First-principles data

| Formula | Symmetry | System | Method | Remark | Result | measured |
|---|---|---|---|---|---|---|
| BaTiO2S | No. 6 | - | revPBE | - | calculated minimum direct energy gap 1.754 eV | - |
| Zn2SnGeO6 | No. 146 | - | PBE | doubtful | static dielectric constant κ 19 | - |
| Ag2TiWO6 | No. 146 | - | PET-OMAD-S (machine-learned potential) | without LO-TO splitting | highest phonon wavenumber at q = 0 (without LO–TO splitting) 871 cm^-1 | - |
| yttrium nickel borocarbide | No. 139 | 15 GPa | PBE | - | volumetric change -6.816 % | - |
| Hg6S4SeTe | P3m1 | - | PBEsol | - | elastic stiffness coefficient c44 11.44 GPa | - |
| WNb3 | No. 10 | - | PBEsol | - | B0 215 GPa | - |
| WMoS4 | No. 187 | - | LDA | - | calculated minimum direct energy gap 1.491 eV | WMoS4 (alloy, P63/mmc): smallest direct gap = 1.92 eV (80 K, reflectance) |
| Sc2GaN3 | No. 164 | - | PBE | - | calculated band-gap energy 0.8 eV | - |
| TiOsAs | No. 157 | at the lattice parameters of TiOsP | PBEsol | - | mean NN distance 2.452 Å; ⟨dNN⟩ (As site, 9-fold coordination) 2.516 Å | - |
| NbTeF2 | No. 123 | +1.2% biaxial strain parallel to (001) | LDA | - | calculated band-gap energy 0.0 eV | - |
| Ca2SeTe | No. 160 | - | MACE-MPA-0 (machine-learned potential) | - | E_f -1.6 eV/atom | - |
| cubic BZO | No. 221 | +2.4% biaxial strain parallel to (110) | GW (G₀W₀@PBE) | - | calculated minimum direct energy gap 4.444 eV | unstrained BaZrO3 (cubic perovskite, Pm-3m): smallest direct gap = 5.3 eV (Γ-Γ) |
| rock salt rubidium chloride | - | - | LDA | - | volume per atom 32 Å³/atom | volume = 35.63 Å³/atom (diffraction) |
| Na2MnNiF6 | No. 148 | - | PBE+U | - | largest local spin magnetic moment μ_spin 4.660 μ_B | - |
| In3SbTe6 | No. 160 | at the lattice parameters of Bi3SbTe6 | LDA | doubtful | electronic density of states near the Fermi level (within about 0.2 eV) 0.278 states/eV per atom | - |
| lithium calcium germanate | No. 121 | - | PBEsol | - | lowest zone-center optical phonon frequency (negative if imaginary) 182.7 cm^-1; mean electronic dielectric constant ε∞ 3.377 | - |
| Ba2Mn3As2O2 | No. 119 | - | MACE-MPA-0 (machine-learned potential) | - | volume per atom 21 Å³/atom | - |
| Ti2CSn MAX phase | - | - | PBE | - | volume per atom 15 Å³/atom | - |
| Ru2GeSi | P21 | -2.25% uniaxial strain along [010] | PBE | - | unit-cell parameter a 4.850 Å; unit cell dimension b 4.708 Å; unit cell dimension c 4.864 Å; calculated density 9.057 g/cm³; mean NN distance 2.421 Å; shortest Ge–neighbor distance in the first coordination shell 2.448 Å | - |
| copper diphosphide | No. 14 | under uniaxial strain of +2.4% in the [010] direction, other dimensions fixed | HSE06+D3(BJ) | - | calculated band-gap energy 1.5 eV | unstrained CuP2 (P21/c): band gap = 1.55 eV (optical absorption edge at room temperature) |
| gallium antimonide | - | - | optB86b-vdW | - | volume per atom 29 Å³/atom | - |
| ScNbO4 | P-4m2 | - | GW (G₀W₀@PBE) | - | calculated band-gap energy 2.9 eV | ScNbO4 (monoclinic wolframite-type, P2/c): band gap = 4.8 eV (powder, UV-vis diffuse reflectance) |
| Al3SbAs2 | No. 156 | sheared by +2.25% between the [11-20] and [1-100] axes | PET-OMat-S (machine-learned potential) | - | strain energy Es 1.528 meV/atom; tangential stress 0.841 GPa | - |
| Ga3AlP4 | No. 115 | at the lattice parameters of Ga3AlAs4 | r2SCAN | - | B0 52 GPa | - |